DFT results

Ti2Hf3CN4 (#187) by WC → calculated bandgap energy 0.00 eV
Mg2BeSe3 (Cc) by HSE06 hybrid DFT → calculated bandgap energy 3.80 eV
CoIr3Sb4Te4 (#146) by HSE06 hybrid DFT → calculated bandgap energy 1.16 eV
hexagonal MoP by HISS → calculated bandgap energy 0.00 eV; vs measured: band gap 0 eV (a metal, no gap)
Mg3STe2 (#164) by r2SCAN meta-GGA → calculated bandgap energy 1.00 eV
Ag2CdTiS2Te2 (Fmm2) by rev-vdW-DF2 → calculated bandgap energy 0.00 eV
NbWRu6Si4 (#139) by HISS → calculated bandgap energy 0.00 eV
La3LuAu4O4 (#107) by AM05 (remark: doubtful: the gap is so narrow that the bands may be crossed or inverted) → calculated bandgap energy 0.06 eV